DFT results

Task: estimate the rev-vdW-DF2 result for MoTiW2Te8 (P3m1).
Answer: V/N 25.8 A^3/atom

In the lab, FeCo (Pm-3m) shows a net moment of 2.42 μB/atom (at room temperature, by vibrating sample magnetometry, on an annealed powder).
Q: What does DFT-LDA give for alpha′-FeCo (under biaxial strain of +4.5% in the (110) plane, other dimensions fixed)?
A: The net magnetization is 2.24 μB/atom.

Q: What does r2SCAN meta-GGA give for Ti3Sr2BaO9 (P-3m1) ([11-20] axis strained uniaxially by +2.4%)?
A: The lattice constant a is 5.588 Å, the lattice parameter c is 6.790 Å, the mass per unit volume is 5.350 g cm⁻³, the mean NN distance is 2.130 Å, the shortest Ba–neighbor distance in the first coordination shell is 2.794 Å and the longest center-to-vertex distance in the Ba coordination polyhedron is 2.856 Å.

Task: estimate the r2SCAN+rVV10 result for PtTi2S6 (P-3m1) (remark: doubtful: it includes the strain energy of another functional's geometry).
Answer: formation energy from the elements -1.21 eV per atom

Q: What does DFT-LDA give for MgCoIrSn (F-43m)?
A: The formation energy from the elements is -0.23 eV per atom.

Q: What does PBEsol+D3(BJ) give for C2H6Zn (P2_1/c) (at 4 GPa)?
A: The directionally averaged hole effective mass (harmonic mean) is 1.398 mₑ.

Task: estimate the EAM (force field) result for Ni7Pt3Fe2 (C2/m).
Answer: V/N 11.5 A^3/atom

Task: estimate the r2SCAN meta-GGA result for Ti2MoC (Cmcm).
Answer: formation energy from the elements -0.35 eV per atom

Q: What does mBEEF give for Ni2LuGe2 (I4/mmm)?
A: The V/N is 15.1 A^3/atom.

Q: What does r2SCAN meta-GGA give for Mg2NiGaO6 (R3) (+1% biaxial strain in the (0001) plane, other dimensions held)?
A: The computed Eg is 0.00 eV.

Task: estimate the TASK result for LiCdSeH (R-3m).
Answer: directionally averaged hole effective mass (harmonic mean) 0.837 mₑ

Q: What does HSE06 hybrid DFT give for Ti4PdPtNi2Si4 (Pm)?
A: The conduction-band effective mass is 0.99 mₑ.

Q: What does SevenNet-l3i5 (machine-learned potential) give for SrO4 (C2/c)?
A: The V/N is 12.8 A^3/atom.

Task: estimate the DFT (PBEsol) result for GdNi4Ga2Al (R-3m).
Answer: net magnetization 0.89 μB/atom

In experiments on NbGaO4 (C2), the volume is 12.59 Å³/atom (diffraction).
Task: estimate the HSE06 hybrid DFT result for NbGaO4 (C2/m).
Answer: V/N 12.4 A^3/atom

Q: What does HSE06 hybrid DFT give for Ga2AuAgSe4 (I-4) (+2.25% axial strain along [100] at fixed cross-section)?
A: The computed Eg is 0.75 eV.

Task: estimate the DFT (PBEsol) result for NiC2O4 (P21/c).
Answer: strong-absorption onset (α = 10 μm⁻¹) 2.045 eV, optical reflectance for 589 nm light 17.55 %, refractive index n (λ = 589 nm) 2.313, extinction coefficient κ (λ = 589 nm) 0.495, refractive index n (λ = 193 nm) 1.418 and extinction coefficient κ (λ = 193 nm) 0.614

Q: What does DFT (PBEsol) give for PuNa3O4 (Fmmm) (under biaxial strain of +3.6% in the (001) plane, other dimensions fixed) (remark: doubtful: the result may have an error that comes from the set-up or the analysis)?
A: The longest center-to-vertex distance in the Na coordination polyhedron is 2.496 Å.

Q: What does r2SCAN meta-GGA give for PtCs2TeO6 (P-3m1)?
A: The V/N is 19.5 A^3/atom.

Q: What does r2SCAN meta-GGA give for Cd3Mg2S3Te2 (R3m)?
A: The C13 is 32.93 GPa, the C33 is 82.96 GPa, the C44 is 13.27 GPa, the Poisson's ratio from the Hill-averaged bulk and shear moduli is 0.351, the polycrystalline longitudinal sound velocity is 4.026 km/s and the speed of sound (shear waves, polycrystal) is 1.930 km/s.

Task: estimate the vdW-DF3-opt1 result for Hf4BP3 (Pm-3m).
Answer: formation energy from the elements -1.10 eV per atom

Task: estimate the HISS result for Al2CrNb3B2 (P3m1).
Answer: computed Eg 0.00 eV

Q: What does DFT (PBEsol) give for Ba3Ge2Si2 (Immm) ((001) plane strained biaxially by +0.75%)?
A: The V/N is 28.8 A^3/atom.

Q: What does DFT (PBEsol) give for Pd3PtCo4 (R3m)?
A: The V/N is 12.8 A^3/atom.